At the MACE-MPA-0 (machine-learned potential) level, CaMgZn2Se4 [Amm2] shows a volume per atom of 28.9 Å3/atom.

At the HSE12s level, ScTl₃C₃ [No. 194] shows a volume per atom of 16.5 Å3/atom.

According to rVV10, C2H4N2S2 [P21/c] has a volume per atom of 12.1 Å3/atom.

At the HSE06 level, ordered Sr₂AsCl₀.₅Br₀.₅ [No. 2] (at p = 6 GPa) shows a volume per atom of 27.8 Å3/atom.

According to PBEsol, Ta₃VMn₄Co₈ [No. 221] (+0.5% (111) biaxial strain) has a volume per atom of 12.4 Å3/atom.

According to PBEsol, SbInF₆ [No. 148] (remark: doubtful: it relaxed to a cell whose proportions differ from the given one's by over 8%) has a volume per atom of 17.4 Å3/atom.

At the rev-vdW-DF2 level, Sr₃Bi₂Se₆ [No. 166] (-2.4% [11̄00] uniaxial strain) shows a volume per atom of 29.5 Å3/atom.

At the PBEsol level, LaMnNP [No. 129] (ferromagnetic (110) planes stacked antiferromagnetically) shows a volume per atom of 14.4 Å3/atom.

According to PBEsol, Mg2Pb2S2TeSe [Pm] has a volume per atom of 30.7 Å3/atom.

In experiments on HCl (Cmc21) at ambient pressure, the volume is 19.77 Å³/atom (diffraction). At the HSE06+D3 level, hydrogen chloride (HCl) [No. 62] (at p = 3 GPa) shows a volume per atom of 15.6 Å3/atom.

According to HSE06, MgTiIrGa [No. 216] has a volume per atom of 14.8 Å3/atom.

At the PET-MAD-S 1.6 (machine-learned potential) level, In₂Bi₃Sb [No. 187] (-4.5% [0001] uniaxial strain) shows a volume per atom of 29.6 Å3/atom.

According to PBEsol, ordered In₀.₂₅Al₀.₅Ga₀.₂₅P₀.₇₅As₀.₂₅ [No. 6] has a volume per atom of 22.1 Å3/atom.

At the r2SCAN+rVV10+SOC level, CsAgF₆ [No. 148] shows a volume per atom of 16.6 Å3/atom.

According to PBEsol, Co₂Cu₃In₅ [No. 156] has a volume per atom of 17.1 Å3/atom.

At the PBEsol level, ZrCo₆Ge₄Si₂ [No. 187] shows a volume per atom of 12.4 Å3/atom.